Computed values

With GGA-PBEsol, we obtain for ordered In0.5GaAl0.5Se3 (space group R3) (-1.6% biaxial strain in the (0001) plane) a computed Eg of 0.00 eV.
With LDA, we obtain for ordered W0.75Mo0.25S2 (space group Imm2) (+2.25% biaxial strain in the (010) plane) a computed Eg of 0.60 eV. In experiments on W0.75Mo0.25S2 (alloy, P63/mmc), the band gap is 2.27 eV (1 layer, 300 K, scanning tunnelling spectroscopy).